Q: What does revPBE give for full-Heusler Co2MnSi?
A: The spin magnetic moment of Co is 1.06 μ_B and the spin magnetic moment of Mn is 2.94 μ_B.
As measured, it has an ordered moment of 0.75 μB (Heusler, for Co) and an ordered moment of 3.57 μB (Heusler, for Mn).

Q: What does revTPSS give for L21 Mn2VAl?
A: The net spin moment is 0.50 Bohr magnetons per atom.
When Mn2VAl (Fm-3m) is measured, the saturation moment per atom is 0.485 μB (full Heusler, 5 K, magnetisation).